First-principles data

CdHg2In3Sb3Te3 (Cm, no. 8) by r2SCAN+rVV10 → volume 34.7 Å³ per atom
calcium lanthanum niobium oxide Ca2LaNbO6 (I4/m, no. 87) by HISS → computed band gap 5.23 eV
ordered Zr0.5Ti0.5PdCuAl (P-4m2, no. 115) by vdW-DF-C09 → density of states within about 0.2 eV of the Fermi level 0.467 states/eV per atom
FeCo5Al3Si3 (Imm2) by MACE-MPA-0 (machine-learned potential) → bulk modulus 242 GPa
Nb6PtAl intermetallic (Pm-3, no. 200) by PET-MAD-S 1.6 (machine-learned potential) (remark: without LO-TO splitting) → highest zone-center phonon 273 cm⁻¹
Y2Co2Cu intermetallic (Immm, no. 71), at the lattice parameters of Y2Ir2Cu by PET-OMat-S (machine-learned potential) → lowest optical phonon at the zone centre (negative if imaginary) 92.05 cm⁻¹
B5N2PAs2 (R3m, no. 160) by r2SCAN → volume 10.2 Å³ per atom
rhombohedral Ba2BiSbO6, (0001)-plane biaxial strain: -2% by r2SCAN → lattice constant a 5.958 Å, lattice constant c 15.05 Å, density 7.552 g/cm³, mean distance to the nearest neighbour 2.170 Å, strain normal to the (0001) plane 2.151 %; vs experimental value: unstrained Ba2BiSbO6 (R-3): a = 6.057, c = 14.781 Å (diffraction)
Sc2S2Te (Immm, no. 71), +4.5% biaxial strain parallel to (100), zero out-of-plane strain by PBEsol0 → computed smallest direct gap 2.815 eV
SrCaLa4In2N2 (I4/mmm) by PBEsol (remark: doubtful: the average over energy may be far from the value at the Fermi level itself, and can even change the other way) → density of states within about 0.2 eV of the Fermi level 0.551 states/eV per atom
AlLaSn intermetallic (P4/nmm, no. 129) by r2SCAN → volume 26.8 Å³ per atom
SnBi2Se2Te2 (R3m), +1.6% biaxial strain in the (0001) plane, other dimensions held by rVV10 → mean distance to the nearest neighbour 3.032 Å, shortest distance from Bi to its first shell of neighbours 2.950 Å, longest distance from Bi to its first shell of neighbours 3.284 Å
SrPt4Ag intermetallic (F-43m, no. 216) by r2SCAN → volume 18.5 Å³ per atom
PtAl4Ga intermetallic (P4/mmm, no. 123) by PBEsol (remark: without LO-TO splitting) → highest zone-center phonon 330 cm⁻¹
Mg2Cd5STe6 (R3m, no. 160), (0001)-plane biaxial strain: +2.4% by PET-MAD-S 1.6 (machine-learned potential) → lowest optical phonon at the zone centre (negative if imaginary) 16.40 cm⁻¹
Ta3Mo5 (Im-3m) by PBEsol → Poisson's ratio (Hill average) 0.326, longitudinal speed of sound in a polycrystal 5.447 km/s, transverse speed of sound in a polycrystal 2.769 km/s, elastic Debye temperature 366.0 K